| Compound | Symmetry | Case | Method | Computed smallest direct gap [eV] | lab value |
|---|---|---|---|---|---|
| SiGe | Cm | - | HISS | 1.831 | - |
| strontium hafnate | Cmcm | biaxial ε∥ = -1.5%, (001) plane | DD-r2SCANH+SOC | 5.932 | SrHfO3 (Pnma): band gap = 6.1 eV (film, spectroscopic ellipsometry) |